Calculated properties

At the GGA-PBE level, cubic perovskite SrNbO3 (Pm-3m) (+1.6% uniaxial strain along [111]) (remark: doubtful) shows a density of states within about 0.2 eV of the Fermi level of 0.239 states/eV per atom.
At the GGA-PBEsol level, Fe3Co3Zn2C2 (iron cobalt zinc carbide) (P4mm) shows a density of states within about 0.2 eV of the Fermi level of 0.735 states/eV per atom, a spin polarisation near the Fermi level of -69.32 % and a largest spin moment on one atom of 1.417 μB.
At the MACE-MPA-0 (machine-learned potential) level, GeBi2Sb2Te7 (P3m1) (remark: doubtful: it includes the strain energy of another functional's geometry) shows an energy of formation of -0.20 eV/atom.
According to MACE-MPA-0 (machine-learned potential), AlAs (aluminum arsenide) (at 4 GPa) has a volume of 22.4 Å³/atom. When AlAs (F-43m) at ambient pressure is measured, the volume is 22.67 Å³/atom (diffraction).
According to r2SCAN meta-GGA, K3Li3PAs (R3m) (+1.6% biaxial strain in the (0001) plane) has a theoretical band gap of 1.49 eV.
At the PET-OMAD-S (machine-learned potential) level, anhydrite (CaSO4) (Cmcm) (+1% biaxial strain in the (100) plane, other dimensions held) shows an energy relative to the unstrained cell of 1.321 meV/atom and a mean in-plane stress, positive in tension of 1.629 GPa.
At the B3PW91 level, Ge3Si (P3m1) (-4.5% biaxial strain in the (0001) plane) shows a theoretical smallest direct gap of 1.492 eV.
At the GGA-PBEsol level, Al5Co2MnPtIr (Pm) shows a density of states within about 0.2 eV of the Fermi level of 0.431 states/eV per atom, a spin polarisation near the Fermi level of -40.40 % and a largest spin moment on one atom of 1.064 μB.